| Crystal | Space group | Case | experiment | Theory | Remark | Result |
|---|---|---|---|---|---|---|
| LiFeF6 | R-3 | +3.6% shear strain between [0001] and [11-20] | - | G0W0+BSE | - | lowest direct exciton binding energy 3.710 eV; optical gap (lowest bright exciton) 3.740 eV |
| Ca2LaTaO6 | R-3 | +1.6% biaxial strain in the (0001) plane | - | HSE06+BSE | doubtful | lowest direct exciton binding energy 0.699 eV; optical gap (lowest bright exciton) 4.507 eV; refractive index at 589 nm including excitonic effects 2.154 |
| zircon-type BiVO4 | - | - | BiVO4 (phase not stated): refractive index = 2.45 (at 670 nm, mean index) | HSE06+BSE | - | lowest direct exciton binding energy 0.414 eV; optical gap (lowest bright exciton) 3.462 eV; refractive index at 589 nm including excitonic effects 2.526 |
| Sc2Hf2O7 | C2/m | on the lattice of In2Hf2O7 | - | G0W0+BSE | - | lowest direct exciton binding energy 0.994 eV; optical gap (lowest bright exciton) 5.515 eV; refractive index at 589 nm including excitonic effects 2.024 |
| tetragonal YOF | P4/nmm | +3% shear strain between [110] and [001] | unstrained YOF (tetragonal, P4/nmm): refractive index = 1.682 (at 589 nm, least principal value) | HSE06+BSE | - | lowest direct exciton binding energy 0.999 eV; optical gap (lowest bright exciton) 6.124 eV; refractive index at 589 nm including excitonic effects 1.894 |
| Na3HF2 | P-3m1 | - | - | HSE06+BSE | - | lowest direct exciton binding energy 1.911 eV; optical gap (lowest bright exciton) 4.727 eV; refractive index at 589 nm including excitonic effects 1.640 |
| AgInSO5 | C2/c | - | - | HSE06+BSE | - | lowest direct exciton binding energy 0.670 eV; refractive index at 589 nm including excitonic effects 1.858 |
| CsBrF2 | P6_3/mmc | - | - | HSE06+BSE | - | lowest direct exciton binding energy 4.069 eV |
| NaCaTeI | R3m | - | - | HSE06+BSE | doubtful: the reference from which the result counts may be unsound | lowest direct exciton binding energy 0.482 eV |
| Ba2SH2 | P-3m1 | - | - | HSE06+BSE | - | lowest direct exciton binding energy 0.552 eV; optical gap (lowest bright exciton) 2.872 eV; refractive index at 589 nm including excitonic effects 2.307 |
| K2MgH3F | Immm | - | - | HSE06+BSE | - | lowest direct exciton binding energy 0.847 eV; optical gap (lowest bright exciton) 4.169 eV; refractive index at 589 nm including excitonic effects 1.877 |
| elpasolite Cs2LiYCl6 | Fm-3m | - | refractive index = 1.81 (at 305 nm) | HSE06+BSE | - | lowest direct exciton binding energy 1.543 eV; optical gap (lowest bright exciton) 5.307 eV; refractive index at 589 nm including excitonic effects 1.835 |
| NaAg2TiF7 | Cm | - | - | G0W0+BSE | - | lowest direct exciton binding energy 1.554 eV; optical gap (lowest bright exciton) 3.212 eV; refractive index at 589 nm including excitonic effects 1.732 |
| CaO2 | Immm | -0.75% biaxial strain in the (100) plane | - | HSE06+BSE | - | lowest direct exciton binding energy 2.140 eV |
| KHF | C2/m | - | - | HSE06+BSE | - | lowest direct exciton binding energy 2.329 eV; optical gap (lowest bright exciton) 5.798 eV; refractive index at 589 nm including excitonic effects 1.470 |
| ZrPbO4 | I-4m2 | on the lattice of ZrSnO4 | - | HSE06+BSE | - | lowest direct exciton binding energy 0.438 eV; refractive index at 589 nm including excitonic effects 2.267 |
| BiNbO4 | Cmc2_1 | - | - | HSE06+BSE | - | lowest direct exciton binding energy 0.378 eV; refractive index at 589 nm including excitonic effects 2.520 |
| Ruddlesden-Popper K3Zn2F7 | - | +1.6% biaxial strain in the (100) plane | - | HSE06+BSE | - | lowest direct exciton binding energy 1.452 eV; optical gap (lowest bright exciton) 6.530 eV; refractive index at 589 nm including excitonic effects 1.508 |
| wolframite InTaO4 | P2/c | +2.25% shear strain between [100] and [010] | - | HSE06+BSE | - | lowest direct exciton binding energy 0.526 eV; optical gap (lowest bright exciton) 5.012 eV; refractive index at 589 nm including excitonic effects 2.234 |
| CaSc2TiO6 | R3 | - | - | G0W0+BSE | - | lowest direct exciton binding energy 0.961 eV; optical gap (lowest bright exciton) 5.150 eV; refractive index at 589 nm including excitonic effects 2.115 |
| rocksalt CaO | Fm-3m | +0.8% biaxial strain in the (111) plane | unstrained CaO (lime, cubic, Fm-3m): refractive index = 1.837 (at 589 nm) | HSE06+BSE | - | lowest direct exciton binding energy 0.489 eV; optical gap (lowest bright exciton) 5.117 eV; refractive index at 589 nm including excitonic effects 2.044 |
| Lu2Si2O7 | C2/m | - | Lu2Si2O7 (C2/m): refractive index = 1.74 (Ce-doped) | HSE06+BSE | doubtful | lowest direct exciton binding energy 1.041 eV; optical gap (lowest bright exciton) 5.511 eV; refractive index at 589 nm including excitonic effects 1.782 |
| AlNbO4 | P2/c | - | - | HSE06+BSE | - | lowest direct exciton binding energy 0.734 eV; optical gap (lowest bright exciton) 4.388 eV; refractive index at 589 nm including excitonic effects 2.278 |
| Mg5ZnO6 | P-6m2 | at 2 GPa | - | HSE06+BSE | - | lowest direct exciton binding energy 0.615 eV; optical gap (lowest bright exciton) 4.070 eV; refractive index at 589 nm including excitonic effects 1.814 |
| SnTiO3 | P2_1/m | - | - | HSE06+BSE | - | lowest direct exciton binding energy 0.440 eV; optical gap (lowest bright exciton) 2.780 eV; refractive index at 589 nm including excitonic effects 2.555 |
| K2HgSe2 | I4/mmm | - | - | G0W0+BSE | - | lowest direct exciton binding energy 0.784 eV; refractive index at 589 nm including excitonic effects 2.066 |
| Mg2GeO4 | P-3m1 | - | Mg2GeO4 (Fd-3m): refractive index = 1.769 (powder, at 589 nm, grain immersion in white light) | HSE06+BSE | - | lowest direct exciton binding energy 0.695 eV; refractive index at 589 nm including excitonic effects 1.818 |
| NaNCO | Cmcm | - | - | G0W0+BSE | - | lowest direct exciton binding energy 3.502 eV; refractive index at 589 nm including excitonic effects 1.576 |
| YKSTe | R3m | - | - | HSE06+BSE | - | lowest direct exciton binding energy 0.352 eV; optical gap (lowest bright exciton) 2.477 eV |
| Ba2CaMoO6 | C2/m | - | - | HSE06+BSE | - | lowest direct exciton binding energy 1.097 eV; optical gap (lowest bright exciton) 3.104 eV |
| delafossite CuAlO2 | R-3m | - | - | HSE06+BSE | - | lowest direct exciton binding energy 0.572 eV; optical gap (lowest bright exciton) 3.586 eV; refractive index at 589 nm including excitonic effects 2.465 |
| CsNaLiF3 | I4mm | - | - | HSE06+BSE | - | lowest direct exciton binding energy 1.681 eV; optical gap (lowest bright exciton) 6.900 eV; refractive index at 589 nm including excitonic effects 1.582 |